Relaxed structures from a DFT study of interstitial Ru in C (Fd-3m)

They can include metastable forms and reference structures, such as a clean host or a free molecule. Learned potentials proposed many of the starting structures, and made any amorphous part.

A periodic cell (C128Ru, charge +2), relaxed in r2SCAN with forces of up to 0.54 eV/Å left:
129
Lattice="7.1195 -7.1195 0 7.1195 0 7.1195 0 -7.1195 7.1195" pbc="T T T"
C 3.092 -2.24 1.32
C 1.302 -0.449 1.318
C 6.69 -5.77 1.367
C 4.895 -3.984 1.359
C 7.538 -8.46 2.219
C 5.786 -6.67 2.237
C 4.004 -4.893 2.235
C 2.206 -3.124 2.227
C 2.937 -0.552 3.008
C 6.673 -7.559 3.12
C 4.897 -5.782 3.122
C 8.451 -5.787 3.123
C 3.11 -4.01 3.114
C 6.684 -4.007 3.121
C 4.907 -2.284 3.065
C 1.303 -2.241 3.111
C 7.576 -10.214 4.025
C 9.286 -8.49 3.991
C 5.786 -8.442 4.009
C 4.007 -6.67 4.008
C 7.56 -6.67 4.01
C 2.231 -4.891 4.01
C 5.787 -4.894 4.008
C 4.002 -3.133 3.99
C 4.765 -0.707 4.593
C 6.691 -9.311 4.91
C 4.898 -7.557 4.897
C 8.45 -7.558 4.892
C 3.12 -5.782 4.898
C 6.674 -5.781 4.898
C 1.367 -3.98 4.908
C 4.896 -4.008 4.891
C 8.433 -3.981 4.902
C 3.09 -2.25 4.876
C 6.687 -2.238 4.883
C 10.055 -5.616 5.069
C 11.105 -8.482 5.725
C 7.653 -11.949 5.85
C 5.808 -10.161 5.846
C 9.356 -10.227 5.787
C 4.005 -8.445 5.786
C 7.578 -8.435 5.791
C 2.231 -6.669 5.788
C 5.787 -6.672 5.785
C 9.318 -6.665 5.807
C 4.009 -4.895 5.784
C 7.554 -4.888 5.791
C 5.785 -3.117 5.776
C 6.702 -11.086 6.713
C 4.895 -9.321 6.695
C 8.474 -9.331 6.677
C 3.111 -7.566 6.668
C 6.684 -7.558 6.672
C 10.256 -7.55 6.655
C 1.366 -5.771 6.699
C 4.896 -5.788 6.67
C 8.433 -5.778 6.699
C 3.124 -4.004 6.675
C 6.665 -4.004 6.674
C 4.894 -2.224 6.65
C 8.434 -2.21 6.673
C 6.686 -0.467 6.689
C 10.188 -3.915 6.763
C 12.059 -5.756 6.859
C 5.798 -8.464 7.547
C 4.001 -6.689 7.545
C 7.574 -13.774 7.583
C 5.807 -11.954 7.637
C 9.356 -12.011 7.571
C 3.998 -10.206 7.593
C 7.591 -10.213 7.585
C 11.129 -10.238 7.56
C 2.206 -8.451 7.555
C 12.889 -8.457 7.563
C 9.367 -8.447 7.56
C 7.57 -6.672 7.566
C 11.131 -6.682 7.605
C 5.785 -4.903 7.561
C 9.319 -4.885 7.599
C 7.549 -3.114 7.564
C 4.907 -7.614 8.393
C 3.089 -5.803 8.428
C 6.687 -5.796 8.44
C 6.657 -2.229 8.449
C 8.474 -11.121 8.468
C 6.692 -9.341 8.458
C 10.251 -9.345 8.454
C 8.473 -7.561 8.451
C 12.016 -7.57 8.472
C 10.231 -5.78 8.473
C 4.894 -4.029 8.454
C 8.434 -4.006 8.468
C 9.286 -13.807 9.308
C 11.105 -12.073 9.316
C 5.798 -10.251 9.335
C 12.889 -10.235 9.339
C 3.993 -8.523 9.275
C 7.595 -8.459 9.34
C 11.128 -8.451 9.348
C 5.836 -6.737 9.26
C 7.56 -4.905 9.347
C 7.578 -12.007 9.364
C 9.367 -10.24 9.352
C 9.349 -6.672 9.351
C 4.763 -6.088 9.969
C 8.474 -9.348 10.238
C 12.017 -9.327 10.227
C 6.702 -7.581 10.217
C 10.24 -7.56 10.239
C 8.464 -5.781 10.237
C 6.688 -3.989 10.208
C 10.257 -11.144 10.25
C 4.041 -7.114 10.685
C 9.319 -11.991 11.139
C 7.57 -10.232 11.127
C 11.134 -10.195 11.117
C 5.836 -8.538 11.061
C 9.349 -8.448 11.127
C 7.591 -6.666 11.132
C 13.116 -11.751 11.285
Ru 11.922 -13.037 11.871
C 12.074 -10.937 12.033
C 10.232 -9.328 12.019
C 8.464 -7.561 12.018
C 6.85 -5.711 12.085
C 9.32 -10.201 12.914
C 7.56 -8.45 12.893
C 10.958 -11.884 13.056
C 13.109 -13.632 13.158

A periodic cell (C128Ru), relaxed in r2SCAN with forces of up to 0.64 eV/Å left:
129
Lattice="7.1195 -7.1195 0 7.1195 0 7.1195 0 -7.1195 7.1195" pbc="T T T"
C 4.907 -3.995 1.346
C 3.118 -2.251 1.316
C 6.728 -5.773 1.397
C 1.356 -0.467 1.352
C 7.561 -8.473 2.231
C 5.799 -6.68 2.245
C 4.012 -4.895 2.225
C 2.222 -3.133 2.22
C 3.027 -0.491 3.026
C 6.676 -7.573 3.122
C 4.899 -5.787 3.118
C 8.429 -5.785 3.092
C 3.116 -4.015 3.112
C 6.669 -3.995 3.116
C 1.319 -2.252 3.114
C 4.887 -2.241 3.089
C 7.556 -10.246 4.006
C 5.779 -8.454 4.002
C 9.306 -8.482 3.984
C 4.005 -6.673 4.004
C 7.554 -6.677 4.001
C 2.228 -4.895 4.011
C 5.781 -4.892 4.003
C 3.997 -3.123 3.996
C 4.72 -0.575 4.717
C 10.073 -5.765 4.828
C 6.676 -9.342 4.892
C 4.894 -7.565 4.892
C 8.439 -7.574 4.887
C 3.121 -5.786 4.897
C 6.668 -5.785 4.891
C 1.351 -3.996 4.905
C 4.892 -4.005 4.889
C 8.422 -3.99 4.877
C 3.092 -2.241 4.885
C 6.66 -2.22 4.894
C 7.658 -11.973 5.847
C 5.781 -10.219 5.777
C 9.343 -10.227 5.777
C 4.003 -8.454 5.779
C 7.559 -8.453 5.779
C 11.1 -8.465 5.755
C 2.247 -6.68 5.799
C 5.78 -6.675 5.779
C 9.314 -6.669 5.775
C 4.005 -4.892 5.78
C 7.552 -4.893 5.776
C 5.778 -3.114 5.777
C 6.7 -11.104 6.695
C 4.895 -9.343 6.672
C 8.461 -9.328 6.671
C 3.126 -7.573 6.674
C 6.671 -7.563 6.669
C 10.26 -7.54 6.657
C 1.401 -5.773 6.726
C 4.893 -5.785 6.667
C 8.442 -5.786 6.671
C 3.118 -3.996 6.667
C 6.669 -4.008 6.667
C 10.188 -3.98 6.671
C 4.897 -2.22 6.659
C 8.461 -2.248 6.672
C 6.789 -0.606 6.787
C 12.317 -5.914 6.952
C 11.12 -10.217 7.542
C 7.639 -13.818 7.638
C 9.363 -12.006 7.574
C 4.006 -10.246 7.554
C 7.57 -10.207 7.569
C 2.232 -8.473 7.56
C 5.778 -8.452 7.559
C 12.922 -8.505 7.595
C 9.352 -8.43 7.554
C 4.002 -6.676 7.555
C 7.559 -6.671 7.558
C 11.195 -6.696 7.6
C 5.777 -4.892 7.552
C 9.342 -4.906 7.557
C 7.565 -3.136 7.565
C 5.851 -11.971 7.657
C 10.234 -9.328 8.442
C 4.889 -7.571 8.44
C 3.097 -5.784 8.428
C 6.673 -5.785 8.441
C 10.261 -5.785 8.448
C 4.88 -3.99 8.421
C 8.455 -11.112 8.453
C 6.674 -9.327 8.458
C 8.456 -7.55 8.453
C 12.031 -7.595 8.484
C 8.457 -4.026 8.454
C 6.674 -2.25 8.46
C 9.315 -13.806 9.315
C 11.066 -12.001 9.272
C 5.778 -10.227 9.34
C 9.328 -10.213 9.328
C 12.896 -10.215 9.317
C 3.985 -8.481 9.306
C 11.126 -8.45 9.343
C 5.775 -6.664 9.318
C 9.348 -6.668 9.345
C 7.561 -4.907 9.342
C 7.573 -12.006 9.363
C 7.554 -8.43 9.351
C 4.837 -5.751 10.076
C 10.2 -11.111 10.199
C 8.444 -9.327 10.232
C 12.001 -9.323 10.212
C 10.236 -7.56 10.233
C 6.679 -3.981 10.191
C 6.659 -7.539 10.258
C 8.454 -5.786 10.256
C 12.759 -11.816 10.863
C 10.949 -13.919 10.974
C 9.27 -12.005 11.066
C 7.542 -10.218 11.119
C 11.075 -10.172 11.077
C 5.755 -8.465 11.097
C 9.344 -8.451 11.125
C 7.605 -6.698 11.192
C 11.969 -10.964 11.959
C 10.214 -9.323 12.001
C 8.488 -7.595 12.028
Ru 12.182 -12.974 12.181
C 6.959 -5.92 12.308
C 10.85 -11.821 12.758
C 9.314 -10.214 12.897
C 7.595 -8.505 12.92
C 13.338 -13.764 13.332

A periodic cell (C128Ru, net moment 2 μB), relaxed in r2SCAN with forces of up to 1.28 eV/Å left:
129
Lattice="7.1195 -7.1195 0 7.1195 0 7.1195 0 -7.1195 7.1195" pbc="T T T"
C 4.907 -3.998 1.342
C 3.119 -2.248 1.318
C 6.726 -5.775 1.393
C 1.359 -0.464 1.355
C 7.563 -8.471 2.231
C 5.798 -6.678 2.242
C 4.011 -4.896 2.223
C 2.222 -3.131 2.221
C 3.033 -0.49 3.031
C 6.677 -7.57 3.121
C 4.899 -5.786 3.117
C 8.436 -5.782 3.096
C 3.115 -4.017 3.112
C 6.671 -3.998 3.115
C 1.32 -2.248 3.116
C 4.891 -2.249 3.087
C 7.555 -10.243 4.006
C 9.31 -8.481 3.99
C 5.779 -8.45 3.999
C 4.004 -6.671 4.003
C 7.558 -6.675 4.002
C 2.224 -4.896 4.011
C 5.782 -4.893 4.003
C 3.996 -3.126 3.996
C 4.723 -0.618 4.723
C 6.671 -9.341 4.89
C 4.894 -7.561 4.891
C 8.441 -7.571 4.889
C 3.119 -5.786 4.897
C 6.671 -5.784 4.891
C 10.082 -5.754 4.852
C 1.345 -3.999 4.904
C 4.892 -4.007 4.89
C 8.428 -3.991 4.882
C 3.088 -2.25 4.89
C 6.666 -2.227 4.895
C 7.646 -11.977 5.841
C 5.769 -10.215 5.769
C 9.337 -10.233 5.777
C 7.557 -8.452 5.779
C 11.097 -8.482 5.762
C 4 -8.45 5.778
C 2.243 -6.679 5.798
C 5.781 -6.673 5.78
C 9.318 -6.667 5.783
C 4.004 -4.893 5.781
C 7.555 -4.892 5.779
C 5.779 -3.118 5.778
C 6.688 -11.109 6.685
C 4.892 -9.341 6.669
C 8.458 -9.331 6.67
C 3.124 -7.57 6.675
C 6.672 -7.562 6.67
C 10.257 -7.546 6.659
C 1.395 -5.774 6.723
C 4.894 -5.784 6.669
C 8.445 -5.784 6.675
C 3.117 -3.998 6.669
C 6.671 -4.008 6.669
C 10.2 -3.978 6.677
C 4.897 -2.226 6.663
C 8.463 -2.247 6.673
C 6.792 -0.61 6.79
C 12.301 -5.925 6.94
C 11.12 -10.221 7.545
C 7.639 -13.82 7.638
C 5.842 -11.977 7.645
C 9.361 -12.006 7.574
C 4.007 -10.244 7.555
C 7.564 -10.211 7.564
C 2.232 -8.471 7.562
C 5.779 -8.452 7.558
C 12.921 -8.504 7.594
C 9.349 -8.433 7.555
C 4.003 -6.675 7.558
C 7.561 -6.669 7.56
C 11.183 -6.697 7.598
C 5.78 -4.892 7.553
C 9.347 -4.903 7.561
C 7.568 -3.134 7.567
C 10.233 -9.328 8.441
C 4.891 -7.57 8.441
C 3.1 -5.781 8.434
C 6.678 -5.784 8.443
C 10.257 -5.787 8.449
C 4.884 -3.989 8.424
C 8.453 -11.112 8.451
C 6.672 -9.33 8.456
C 8.455 -7.551 8.453
C 12.029 -7.592 8.48
C 8.458 -4.024 8.456
C 6.675 -2.247 8.46
C 9.321 -13.803 9.32
C 11.073 -11.997 9.28
C 5.778 -10.234 9.337
C 9.325 -10.212 9.325
C 12.902 -10.213 9.315
C 3.99 -8.48 9.31
C 7.555 -8.434 9.349
C 11.125 -8.444 9.338
C 5.783 -6.664 9.318
C 9.346 -6.667 9.345
C 7.561 -4.903 9.347
C 7.574 -12.006 9.361
C 4.859 -5.745 10.079
C 10.203 -11.099 10.2
C 8.443 -9.328 10.231
C 12.001 -9.314 10.206
C 10.234 -7.557 10.231
C 6.679 -3.976 10.198
C 6.661 -7.545 10.256
C 8.452 -5.787 10.254
C 12.73 -11.777 10.871
C 10.975 -13.931 10.983
C 9.282 -11.999 11.072
C 7.546 -10.222 11.12
C 11.069 -10.143 11.068
C 5.761 -8.482 11.096
C 9.34 -8.445 11.124
C 7.602 -6.698 11.183
C 11.934 -10.956 11.934
C 10.21 -9.314 11.998
C 8.483 -7.592 12.027
Ru 12.192 -13.029 12.188
C 6.945 -5.927 12.298
C 10.87 -11.779 12.73
C 9.317 -10.214 12.9
C 7.595 -8.506 12.92
C 13.337 -13.77 13.333

A periodic cell (C128Ru, charge -2), relaxed in r2SCAN with forces of up to 0.59 eV/Å left:
129
Lattice="7.1195 -7.1195 0 7.1195 0 7.1195 0 -7.1195 7.1195" pbc="T T T"
C 4.902 -4 1.339
C 3.131 -2.232 1.309
C 1.362 -0.438 1.343
C 6.706 -5.777 1.368
C 7.577 -8.449 2.222
C 5.788 -6.678 2.24
C 4.005 -4.894 2.224
C 2.239 -3.111 2.207
C 6.676 -7.565 3.117
C 4.896 -5.784 3.116
C 8.43 -5.786 3.096
C 3.124 -4.004 3.106
C 6.669 -4.001 3.114
C 1.352 -2.22 3.105
C 4.892 -2.237 3.088
C 3.037 -0.481 3.074
C 7.613 -10.191 3.974
C 5.786 -8.451 4.002
C 9.308 -8.484 3.991
C 4.005 -6.675 4.005
C 7.55 -6.68 4.003
C 2.239 -4.89 3.995
C 5.779 -4.893 4.005
C 3.999 -3.119 3.999
C 10.814 -6.926 4.1
C 4.714 -0.637 4.785
C 6.696 -9.33 4.889
C 4.896 -7.566 4.893
C 8.414 -7.592 4.901
C 3.12 -5.784 4.892
C 6.667 -5.785 4.893
C 9.996 -5.827 4.922
C 1.369 -3.98 4.889
C 4.893 -4.003 4.892
C 8.428 -3.995 4.886
C 3.094 -2.252 4.901
C 6.656 -2.208 4.891
C 7.601 -11.987 5.761
C 5.811 -10.226 5.756
C 9.347 -10.236 5.781
C 4.006 -8.461 5.781
C 7.552 -8.462 5.782
C 11.1 -8.507 5.809
C 2.227 -6.673 5.782
C 5.779 -6.676 5.784
C 9.245 -6.712 5.817
C 4.004 -4.894 5.783
C 7.548 -4.893 5.785
C 5.778 -3.11 5.782
C 12.951 -6.808 6.269
C 6.683 -11.13 6.667
C 4.898 -9.359 6.66
C 8.456 -9.346 6.676
C 3.122 -7.565 6.669
C 6.667 -7.57 6.676
C 10.226 -7.564 6.688
C 1.345 -5.787 6.673
C 4.896 -5.782 6.672
C 8.417 -5.793 6.695
C 3.118 -4.006 6.677
C 6.673 -3.998 6.664
C 10.17 -3.997 6.682
C 4.896 -2.236 6.688
C 8.45 -2.213 6.655
C 6.758 -0.534 6.769
C 12.164 -5.923 6.957
C 4.004 -10.252 7.547
C 7.614 -13.811 7.6
C 5.812 -12 7.624
C 9.354 -12.018 7.57
C 7.565 -10.237 7.561
C 11.13 -10.233 7.563
C 2.23 -8.454 7.554
C 5.776 -8.458 7.562
C 9.341 -8.457 7.572
C 12.923 -8.495 7.604
C 4.007 -6.673 7.564
C 7.553 -6.672 7.564
C 11.106 -6.688 7.637
C 5.788 -4.888 7.554
C 9.323 -4.893 7.579
C 7.57 -3.107 7.551
C 6.696 -5.778 8.431
C 4.905 -3.982 8.434
C 8.475 -4.002 8.429
C 8.459 -11.127 8.458
C 6.675 -9.344 8.452
C 10.238 -9.349 8.461
C 4.897 -7.554 8.456
C 8.451 -7.563 8.457
C 12.009 -7.59 8.495
C 3.133 -5.786 8.466
C 10.225 -5.785 8.47
C 6.684 -2.222 8.452
C 9.333 -13.798 9.336
C 11.163 -11.998 9.341
C 5.774 -10.235 9.337
C 12.939 -10.195 9.303
C 3.994 -8.461 9.32
C 7.558 -8.45 9.347
C 9.349 -6.669 9.341
C 5.812 -6.644 9.327
C 7.613 -4.862 9.291
C 7.566 -12.016 9.353
C 9.349 -10.242 9.352
C 11.129 -8.46 9.357
C 5.092 -5.617 10.121
C 6.806 -3.877 10.107
C 10.25 -11.141 10.241
C 8.451 -9.344 10.237
C 12.019 -9.33 10.215
C 10.234 -7.566 10.238
C 6.669 -7.546 10.233
C 8.484 -5.778 10.203
C 13.126 -11.794 10.91
C 9.289 -12.031 11.096
C 7.545 -10.224 11.126
C 11.151 -10.229 11.105
C 5.747 -8.463 11.098
C 9.342 -8.454 11.128
C 7.588 -6.643 11.096
C 12.191 -11.003 11.847
C 6.85 -5.586 11.825
C 10.24 -9.352 12.014
C 8.448 -7.552 12.012
Ru 12.088 -12.989 12.144
C 10.697 -12.004 12.883
C 9.313 -10.21 12.907
C 7.565 -8.455 12.908

A periodic cell (C128Ru, charge -4), relaxed in r2SCAN with forces of up to 0.76 eV/Å left:
129
Lattice="7.1195 -7.1195 0 7.1195 0 7.1195 0 -7.1195 7.1195" pbc="T T T"
C 4.904 -4.01 1.325
C 3.132 -2.231 1.307
C 1.356 -0.429 1.333
C 6.701 -5.776 1.353
C 7.576 -8.447 2.218
C 5.787 -6.678 2.235
C 4.004 -4.893 2.222
C 2.234 -3.108 2.208
C 6.677 -7.56 3.113
C 4.898 -5.782 3.113
C 8.438 -5.785 3.107
C 3.129 -4.002 3.105
C 6.671 -4.002 3.112
C 1.349 -2.22 3.099
C 4.892 -2.232 3.09
C 3.044 -0.479 3.085
C 7.619 -10.188 3.97
C 9.311 -8.484 3.983
C 5.791 -8.448 4.001
C 4.008 -6.674 4.005
C 7.55 -6.679 4.003
C 2.243 -4.889 3.995
C 5.777 -4.891 4.003
C 3.999 -3.118 3.998
C 10.796 -6.969 4.148
C 4.704 -0.631 4.803
C 6.704 -9.321 4.893
C 4.899 -7.567 4.892
C 8.411 -7.598 4.898
C 3.125 -5.782 4.89
C 6.67 -5.781 4.892
C 1.374 -3.978 4.892
C 4.895 -4 4.891
C 8.432 -3.996 4.892
C 3.092 -2.254 4.898
C 6.656 -2.205 4.891
C 9.998 -5.842 4.964
C 7.608 -11.987 5.755
C 5.825 -10.216 5.751
C 9.352 -10.235 5.779
C 4.01 -8.462 5.78
C 7.555 -8.459 5.779
C 11.099 -8.513 5.814
C 2.231 -6.671 5.78
C 5.78 -6.674 5.782
C 9.224 -6.722 5.821
C 4.008 -4.894 5.781
C 7.546 -4.892 5.787
C 5.781 -3.107 5.785
C 10.671 -5.004 5.9
C 12.777 -6.931 6.26
C 6.685 -11.131 6.66
C 4.903 -9.358 6.657
C 8.457 -9.348 6.677
C 3.124 -7.563 6.668
C 6.666 -7.569 6.674
C 10.215 -7.572 6.692
C 1.352 -5.78 6.671
C 4.899 -5.781 6.672
C 8.411 -5.791 6.702
C 3.125 -4.002 6.678
C 6.673 -3.995 6.665
C 10.164 -4.016 6.694
C 4.903 -2.232 6.69
C 8.45 -2.207 6.652
C 6.734 -0.499 6.746
C 12.11 -5.931 6.92
C 4.001 -10.247 7.544
C 7.613 -13.8 7.578
C 5.802 -12.016 7.6
C 9.359 -12.016 7.568
C 7.569 -10.238 7.564
C 11.138 -10.229 7.563
C 2.228 -8.452 7.553
C 5.775 -8.46 7.561
C 9.338 -8.461 7.576
C 12.93 -8.477 7.596
C 4.011 -6.67 7.566
C 7.552 -6.668 7.563
C 11.091 -6.684 7.638
C 5.791 -4.887 7.552
C 9.315 -4.879 7.589
C 7.567 -3.102 7.556
C 6.699 -5.78 8.425
C 4.905 -3.976 8.431
C 8.462 -3.989 8.44
C 8.463 -11.127 8.46
C 10.24 -9.35 8.465
C 6.677 -9.348 8.452
C 4.9 -7.553 8.453
C 8.451 -7.563 8.459
C 12.012 -7.586 8.494
C 3.136 -5.783 8.467
C 10.213 -5.777 8.473
C 6.689 -2.221 8.455
C 9.337 -13.8 9.334
C 11.171 -11.994 9.338
C 5.774 -10.241 9.333
C 12.941 -10.19 9.304
C 3.994 -8.459 9.315
C 7.558 -8.451 9.348
C 9.35 -6.667 9.341
C 5.816 -6.639 9.319
C 7.616 -4.857 9.294
C 7.567 -12.018 9.352
C 9.356 -10.246 9.36
C 11.136 -8.457 9.356
C 5.114 -5.601 10.09
C 6.816 -3.874 10.104
C 8.454 -9.345 10.239
C 12.021 -9.326 10.218
C 10.238 -7.566 10.238
C 6.668 -7.541 10.235
C 8.49 -5.782 10.202
C 10.261 -11.148 10.252
C 13.155 -11.789 10.906
C 9.303 -12.04 11.121
C 7.547 -10.225 11.128
C 11.162 -10.234 11.114
C 5.74 -8.459 11.103
C 9.348 -8.456 11.13
C 7.597 -6.641 11.097
C 12.236 -10.973 11.831
C 6.876 -5.589 11.826
C 10.245 -9.357 12.016
C 8.455 -7.552 12.009
Ru 12.082 -12.913 12.051
C 9.32 -10.207 12.91
C 7.564 -8.441 12.909

A periodic cell (C128Ru, charge -3, net moment 1 μB), relaxed in r2SCAN with forces of up to 0.95 eV/Å left:
129
Lattice="7.1195 -7.1195 0 7.1195 0 7.1195 0 -7.1195 7.1195" pbc="T T T"
C 4.904 -4.008 1.329
C 3.134 -2.232 1.309
C 1.36 -0.433 1.336
C 6.705 -5.778 1.359
C 7.577 -8.446 2.219
C 5.788 -6.678 2.236
C 4.006 -4.895 2.222
C 2.238 -3.11 2.207
C 6.677 -7.562 3.114
C 4.897 -5.785 3.115
C 8.434 -5.785 3.101
C 3.128 -4.003 3.105
C 6.669 -4.001 3.113
C 1.352 -2.219 3.102
C 4.892 -2.234 3.091
C 3.043 -0.479 3.087
C 7.619 -10.187 3.969
C 9.309 -8.486 3.986
C 5.79 -8.449 4.001
C 4.007 -6.675 4.005
C 7.549 -6.68 4.003
C 2.243 -4.889 3.995
C 5.779 -4.892 4.004
C 3.999 -3.119 3.999
C 10.797 -6.951 4.137
C 4.709 -0.627 4.81
C 6.704 -9.323 4.891
C 4.898 -7.567 4.893
C 8.409 -7.597 4.9
C 3.124 -5.782 4.891
C 6.667 -5.783 4.893
C 9.986 -5.843 4.948
C 1.374 -3.978 4.891
C 4.894 -4.002 4.891
C 8.428 -3.995 4.889
C 3.092 -2.254 4.9
C 6.654 -2.206 4.892
C 7.607 -11.985 5.756
C 5.824 -10.217 5.752
C 9.35 -10.236 5.78
C 4.008 -8.461 5.781
C 7.554 -8.459 5.779
C 11.094 -8.512 5.812
C 2.231 -6.672 5.782
C 5.78 -6.676 5.784
C 9.225 -6.723 5.82
C 10.659 -4.954 5.832
C 4.007 -4.894 5.784
C 7.546 -4.893 5.786
C 5.777 -3.109 5.784
C 12.838 -6.894 6.245
C 6.688 -11.129 6.662
C 4.902 -9.359 6.657
C 8.456 -9.347 6.677
C 3.124 -7.564 6.67
C 6.666 -7.57 6.676
C 10.215 -7.57 6.69
C 1.349 -5.783 6.67
C 4.898 -5.782 6.672
C 8.409 -5.795 6.7
C 3.122 -4.004 6.678
C 6.672 -3.997 6.665
C 10.16 -4.012 6.686
C 4.897 -2.235 6.691
C 8.45 -2.209 6.653
C 6.741 -0.512 6.752
C 12.14 -5.932 6.93
C 4.004 -10.252 7.542
C 7.611 -13.803 7.586
C 5.81 -12.016 7.606
C 9.357 -12.017 7.569
C 7.569 -10.238 7.563
C 11.134 -10.232 7.565
C 2.231 -8.453 7.553
C 5.776 -8.459 7.563
C 9.339 -8.46 7.576
C 12.929 -8.487 7.603
C 4.01 -6.671 7.566
C 7.55 -6.671 7.565
C 11.098 -6.685 7.632
C 5.789 -4.887 7.553
C 9.313 -4.887 7.587
C 7.569 -3.104 7.553
C 6.698 -5.779 8.428
C 4.906 -3.979 8.433
C 8.469 -3.998 8.435
C 8.463 -11.127 8.461
C 6.676 -9.346 8.453
C 10.239 -9.35 8.465
C 4.899 -7.553 8.457
C 8.451 -7.564 8.459
C 12.008 -7.586 8.494
C 3.136 -5.785 8.468
C 10.22 -5.784 8.47
C 6.685 -2.22 8.452
C 9.337 -13.799 9.337
C 11.171 -11.997 9.341
C 5.774 -10.238 9.334
C 12.943 -10.191 9.303
C 3.995 -8.459 9.319
C 7.557 -8.45 9.35
C 9.35 -6.669 9.341
C 5.816 -6.638 9.325
C 7.617 -4.859 9.292
C 7.567 -12.018 9.352
C 9.354 -10.245 9.358
C 11.133 -8.458 9.357
C 5.111 -5.603 10.106
C 6.817 -3.873 10.102
C 8.454 -9.344 10.239
C 12.02 -9.327 10.217
C 10.236 -7.567 10.238
C 6.668 -7.541 10.236
C 8.49 -5.779 10.203
C 10.259 -11.146 10.25
C 13.152 -11.785 10.903
C 9.294 -12.038 11.112
C 7.545 -10.223 11.128
C 11.163 -10.233 11.112
C 5.741 -8.458 11.106
C 9.345 -8.455 11.13
C 7.593 -6.638 11.096
C 12.234 -10.978 11.831
C 6.87 -5.581 11.823
C 10.245 -9.355 12.016
C 8.453 -7.55 12.011
Ru 12.074 -12.928 12.088
C 9.316 -10.211 12.908
C 7.564 -8.448 12.908

A periodic cell (C128Ru, charge -1, net moment 1 μB), relaxed in r2SCAN with forces of up to 0.56 eV/Å left:
129
Lattice="7.1195 -7.1195 0 7.1195 0 7.1195 0 -7.1195 7.1195" pbc="T T T"
C 4.906 -4 1.34
C 3.12 -2.249 1.317
C 6.727 -5.774 1.395
C 1.362 -0.464 1.358
C 7.563 -8.471 2.231
C 5.799 -6.679 2.243
C 4.011 -4.896 2.222
C 2.221 -3.132 2.22
C 3.033 -0.488 3.034
C 6.677 -7.57 3.122
C 4.899 -5.786 3.117
C 8.434 -5.783 3.096
C 3.115 -4.016 3.111
C 6.671 -3.997 3.114
C 1.319 -2.251 3.116
C 4.89 -2.247 3.085
C 7.553 -10.245 4.004
C 5.779 -8.451 4
C 9.307 -8.483 3.986
C 4.005 -6.672 4.003
C 7.557 -6.676 4.002
C 2.225 -4.896 4.009
C 5.782 -4.893 4.003
C 3.996 -3.125 3.995
C 4.721 -0.597 4.718
C 10.09 -5.76 4.842
C 6.67 -9.343 4.891
C 4.894 -7.563 4.892
C 8.442 -7.572 4.889
C 3.12 -5.786 4.897
C 6.671 -5.784 4.891
C 1.345 -4 4.903
C 4.892 -4.006 4.89
C 8.427 -3.99 4.882
C 3.089 -2.247 4.888
C 6.662 -2.222 4.894
C 7.65 -11.984 5.838
C 5.768 -10.222 5.768
C 9.338 -10.233 5.775
C 4.001 -8.451 5.779
C 7.557 -8.453 5.778
C 11.098 -8.474 5.755
C 2.246 -6.68 5.798
C 5.781 -6.674 5.78
C 9.322 -6.665 5.776
C 4.004 -4.893 5.781
C 7.554 -4.892 5.779
C 5.779 -3.115 5.778
C 6.69 -11.113 6.685
C 4.893 -9.343 6.67
C 8.458 -9.331 6.669
C 3.126 -7.57 6.676
C 6.671 -7.563 6.67
C 10.259 -7.543 6.657
C 1.398 -5.774 6.724
C 4.894 -5.784 6.669
C 8.446 -5.784 6.673
C 3.118 -3.997 6.669
C 6.671 -4.007 6.668
C 10.191 -3.975 6.662
C 4.897 -2.222 6.66
C 8.458 -2.242 6.672
C 6.796 -0.604 6.794
C 12.302 -5.924 6.947
C 11.122 -10.22 7.545
C 7.642 -13.824 7.641
C 5.844 -11.982 7.649
C 9.363 -12.009 7.575
C 4.002 -10.246 7.553
C 7.565 -10.214 7.563
C 2.232 -8.471 7.562
C 5.778 -8.453 7.558
C 12.924 -8.502 7.593
C 9.35 -8.433 7.552
C 4.003 -6.675 7.559
C 7.56 -6.669 7.559
C 11.187 -6.695 7.6
C 5.779 -4.892 7.554
C 9.345 -4.9 7.557
C 7.566 -3.132 7.566
C 10.234 -9.328 8.441
C 4.892 -7.569 8.444
C 3.101 -5.782 8.433
C 6.675 -5.785 8.445
C 10.258 -5.786 8.446
C 4.884 -3.99 8.425
C 8.454 -11.113 8.452
C 6.673 -9.332 8.455
C 8.455 -7.552 8.451
C 12.028 -7.593 8.481
C 8.457 -4.026 8.454
C 6.674 -2.245 8.458
C 9.321 -13.805 9.322
C 11.075 -12.003 9.283
C 5.777 -10.234 9.336
C 9.328 -10.215 9.328
C 12.905 -10.211 9.314
C 3.986 -8.481 9.308
C 7.554 -8.434 9.348
C 11.127 -8.447 9.34
C 5.778 -6.662 9.326
C 9.346 -6.666 9.342
C 7.559 -4.901 9.346
C 7.574 -12.008 9.362
C 4.854 -5.746 10.093
C 10.204 -11.105 10.203
C 8.444 -9.329 10.231
C 12.001 -9.315 10.208
C 10.234 -7.557 10.23
C 6.67 -3.974 10.195
C 6.661 -7.544 10.256
C 8.454 -5.788 10.252
C 12.734 -11.775 10.872
C 10.954 -13.925 10.989
C 9.28 -12.005 11.074
C 7.545 -10.221 11.121
C 11.072 -10.15 11.074
C 5.754 -8.475 11.094
C 9.343 -8.448 11.126
C 7.61 -6.7 11.184
C 11.938 -10.959 11.944
C 10.21 -9.316 12.001
C 8.487 -7.594 12.024
Ru 12.194 -13.01 12.191
C 6.957 -5.934 12.29
C 10.862 -11.78 12.736
C 9.312 -10.21 12.906
C 7.593 -8.502 12.922
C 13.338 -13.776 13.327
